First-principles data

LDA run on BrI (Cmcm), -1% biaxial strain in the (001) plane finished: electron effective mass m* = 0.85 m_e
PBEsol run on orthorhombic OsRhPtNi (Pmmm), (010)-plane biaxial strain: +3.6% finished: atomic volume = 13.8 Å³ per atom
r²SCAN run on rhombohedral tristrontium aluminate (Sr₃Al₂O₆) (R-3c) (remark: doubtful) finished: harmonic mean of the directional hole effective masses = 2.378 m_e
PBEsol run on R-niobium pentoxide, (100)-plane biaxial strain: -0.75% finished: electron effective mass m* = 0.56 m_e; vs expt.: Nb2O5 (α): electron mass = 4 m_e (oxygen-deficient, n-type, Seebeck effect)
rev-vdW-DF2 run on trigonal VSn₂S₅Se (P3m1) finished: near-Fermi-level density of states (DOS, window half-width ≈ 0.2 eV) = 0.248 states/eV per atom, DOS spin polarization near E_F = 90.05 %, maximum local spin moment = 1.173 μ_B
WC run on hexagonal Ta₂GaSi (P6₃/mmc) finished: near-Fermi-level density of states (DOS, window half-width ≈ 0.2 eV) = 0.557 states/eV per atom
LDA run on monoclinic Nb₂V₂B₃ (C2/m), lattice parameters set to Nb₂V₂C₃ values finished: computed E_gap = 0.00 eV
PBEsol run on LiSnCl3 (Pm) finished: computed E_g (direct) = 3.337 eV
r²SCAN+D3(BJ) run on C2As2F12N2Te4 (P21/c), at 2 GPa finished: atomic volume = 16.8 Å³ per atom
MS-PBEl run on AgAl5 (P-3m1) finished: atomic volume = 16.5 Å³ per atom
LDA run on GeSnS2Te2 (P-3m1) finished: near-Fermi-level density of states (DOS, window half-width ≈ 0.2 eV) = 0.515 states/eV per atom
PBEsol run on L12 Mn3Ge (Pm-3m) finished: near-Fermi-level density of states (DOS, window half-width ≈ 0.2 eV) = 1.125 states/eV per atom, average electron speed at the Fermi level = 1.858 10⁵ m/s, DOS spin polarization near E_F = 62.01 %, maximum local spin moment = 1.672 μ_B; vs expt.: ordered moment = 0.87 μB (powder, for Mn, saturation magnetisation per Mn)
HSE06 run on orthorhombic yttrium nickelate finished: magnetic moment per atom = 0.20 μ_B/atom
WC run on CaFeNiSi2 (I-4m2), -3% biaxial strain in the (001) plane finished: near-Fermi-level density of states (DOS, window half-width ≈ 0.2 eV) = 0.448 states/eV per atom, E_strain = 21.76 meV atom⁻¹, mean in-plane stress (negative in compression) = -7.990 GPa
PBEsol run on monoclinic Al₂SSe₂ (Cc) (remark: doubtful) finished: harmonic mean of the directional hole effective masses = 0.745 m_e
LDA run on tetragonal chromium nitride (CrN) (I4/mmm), ε_[100] = -1%, uniaxial finished: magnetic moment per atom = 0.00 μ_B/atom
r²SCAN-L run on cubic Fe₄Ir₈In₃Ga (Pm-3m), lattice parameters set to Fe₄Co₈In₃Ga values finished: near-Fermi-level density of states (DOS, window half-width ≈ 0.4 eV) = 0.647 states/eV per atom, DOS spin polarization near E_F = -63.66 %, maximum local spin moment = 3.031 μ_B
SCAN run on rock-salt cadmium telluride (Fm-3m), (110) in-plane biaxial strain of +1.5%, no out-of-plane cell relaxation finished: near-Fermi-level density of states (DOS, window half-width ≈ 0.2 eV) = 0.453 states/eV per atom, average electron speed at the Fermi level = 5.216 10⁵ m/s, E_strain = 3.245 meV atom⁻¹, mean in-plane stress (negative in compression) = 1.702 GPa
HSE06 run on tetragonal NpGa₃ (P4/mmm), +2.25% [110] uniaxial strain, lateral dimensions fixed (remark: not the ground state) finished: magnetic moment per atom = 0.00 μ_B/atom
GAM run on rhombohedral Sc₂SbS (R-3m) (remark: without LO-TO splitting) finished: top zone-centre optical mode = 277 cm^-1
r²SCAN run on tetragonal Fe₃Co₄ (I4/mmm) finished: near-Fermi-level density of states (DOS, window half-width ≈ 0.2 eV) = 0.361 states/eV per atom, DOS spin polarization near E_F = -28.51 %, maximum local spin moment = 2.958 μ_B
RPA@r²SCAN run on rutile vanadium dioxide finished: formation energy per atom = -2.44 eV atom⁻¹; vs expt.: formation enthalpy = -713 kJ/mol (tetragonal)
PBEsol run on Cd2Mg6S5Te3 (P3m1), -1% biaxial strain in the (0001) plane finished: atomic volume = 26.4 Å³ per atom
PBEsol run on BaAgBi (P63/mmc), -1.5% biaxial strain in the (11-20) plane finished: out-of-plane strain normal to (11-20) = 0.965 %
r²SCAN run on tetragonal Hf₂Co (I4/mcm), lattice parameters set to Ta₂Co values finished: bulk modulus = 222 GPa
PBEsol run on orthorhombic Sc₂PSe (Pmmn), (001)-plane biaxial strain: -0.75% finished: atomic volume = 18.7 Å³ per atom
SevenNet-0 (machine-learned potential) run on cubic Pd₂CoSn (F-43m) finished: softest optical mode frequency at q = 0 (negative if unstable) = 96.36 cm^-1
MS0 run on trigonal TaNb₆WC₄ (P3m1), pressurized to 2 GPa finished: near-Fermi-level density of states (DOS, window half-width ≈ 0.4 eV) = 0.387 states/eV per atom
r²SCAN run on tetragonal CsAuO (I4/mmm) finished: second-order elastic constant C33 = 50.17 GPa, second-order elastic constant C44 = 5.90 GPa, Poisson's ratio ν_H in the Hill approximation = 0.330, isotropic aggregate V_P = 2.395 km s⁻¹, shear sound speed (polycrystalline) = 1.208 km s⁻¹, Debye temperature derived from elastic moduli = 134.3 K
PBEsol run on LiNCO (R-3) finished: formation energy per atom = -0.25 eV atom⁻¹
r²SCAN run on rhombohedral Cs₄RbCuSb₂ (R-3m), +2% [1-100] uniaxial strain, lateral dimensions fixed finished: E_strain = 1.168 meV atom⁻¹, σ (uniaxial, tension positive) = 0.452 GPa
PBEsol run on hexagonal lead telluride (PbTe) (P6₃/mmc), ε_[0001] = -1%, uniaxial finished: reflectance R at λ = 589 nm = 63.08 %, index of refraction at 589 nm = 4.882, k at 589 nm = 4.278, index of refraction at 193 nm = 0.531, k at 193 nm = 1.933; vs expt.: unstrained PbTe (Fm-3m): refractive index = 5.5 (infrared)